First-principles data

compound  space group  system  functional  remark  result  observed
cubic Sr6HfO8  No. 225  -  DSH+SOC  -  computed Eg^dir 6.762 eV  -
rhombohedral HfSn2S6  No. 148  P = 0.5 GPa  r²SCAN+D3(BJ)  -  lowest Γ-point phonon frequency excluding acoustic modes (imaginary reported as negative) 33.82 1/cm  -
Ag2CuAsO4  I-4  -  DFT-PBEsol  -  lowest Γ-point phonon frequency excluding acoustic modes (imaginary reported as negative) -61.15 1/cm  -
hexagonal yttrium selenide fluoride  No. 187  -  DFT (LDA)  -  volume 17 A^3/atom  YSeF (Pnma): volume = 21.28 Å³/atom (diffraction)
cubic TaFeNiAl  No. 216  -  DFT-PBEsol  -  formation enthalpy -0.4 eV per atom  -
orthorhombic Ti5Pt  No. 65  -  DFT-r2SCAN  without LO-TO splitting  ω_max(Γ) 285 1/cm  -
BaZnOS  P63mc  -  PBEsol+U  without LO-TO splitting  ω_max(Γ) 592 1/cm  -
LaIrP  I41md  -  r²SCAN+rVV10  -  formation enthalpy -1.3 eV per atom  -
rhombohedral ordered LiMg0.5Zn0.5N  No. 160  under +4.5% shear between [11-20] and [1-100]  DFT-r2SCAN  -  mean distance to the closest neighbouring atom 2.079 Å; smallest first-neighbour distance of zinc 2.097 Å; largest Zn–ligand distance in the first coordination shell 2.452 Å  -
tetragonal Sc2HfWO  No. 123  -  DFT-HSE06  doubtful: it includes the strain energy of another functional's geometry  formation enthalpy -1.0 eV per atom  -
tetragonal HfVAl2  No. 123  -  DFT-HSE06  -  formation enthalpy -0.3 eV per atom  -
Li2Mg2InGaO6  C2  -  SG4  -  hole effective mass (harmonic mean over directions) 1.204 m0; Hill-averaged shear modulus GH 93.54 GPa; E_VRH 229.3 GPa; Γ-point frequency of the computational cell's topmost phonon branch 592.0 1/cm; ΔE_mix vs. Imm2 LiMgInO3 and Imm2 LiMgGaO3 8.834 meV per atom; ν_VRH 0.226  -
tetragonal Mg4LaCd  No. 123  -  OFR2  -  formation enthalpy -0.1 eV per atom  -
rhombohedral ordered In0.6Ga0.4P0.4As0.6  No. 160  -  DFT-PBEsol  -  elastic modulus C44 29.14 GPa; ν_VRH 0.282; empirical-model Hv 4.897 GPa; longitudinal sound velocity vl (polycrystalline) 4.554 km s⁻¹; aggregate shear-wave velocity VS 2.510 km s⁻¹; Debye temperature from elastic wave velocities 285.3 K  -
LiAgAl2S4  I-42m  -  DFT-r2SCAN  -  average electron effective mass 0.30 m0  -
orthorhombic Au2In2B  No. 71  -  OFR2  doubtful: it includes the strain energy of another functional's geometry  formation enthalpy 0.3 eV per atom  -
tetragonal ordered AlAs0.5Sb0.5  No. 115  -  DFT-PBEsol  -  bulk modulus B0 62 GPa  -
monoclinic vanadium tetraphosphide  No. 15  (100) in-plane biaxial strain of -0.8%  DFT-HSE06  -  lowest Γ-point phonon frequency excluding acoustic modes (imaginary reported as negative) 120.8 1/cm  -
rhombohedral TeSe2  No. 166  +0.5% strain applied along the [1-100] axis  r²SCANh  doubtful  computed Eg^dir 0.533 eV  -
rhombohedral YAuO2  No. 166  -  DD-RSH-CAM  -  computed band gap Eg 4.4 eV  -
monoclinic Mg2CdTeSe2  No. 9  -  DFT (LDA)  -  formation enthalpy -0.9 eV per atom  -
orthorhombic SrMgPdSnGe  No. 20  -  DFT-r2SCAN  -  theoretical density 5.916 g/cc; mean distance to the closest neighbouring atom 2.797 Å; a-axis lattice constant 6.411 Å; b-axis lattice constant 11.48 Å; lattice parameter c 6.248 Å; average distance from Ge to its 5 nearest neighbors 2.648 Å  -
rhombohedral In5Al2P4As3  No. 160  -  PET-OMAD-S (machine-learned potential)  -  formation enthalpy -0.3 eV per atom  -
Ra2LaSbO6  R-3  +1.5% uniaxial strain along [11-20]  OFR2  -  computed Eg^dir 4.005 eV  -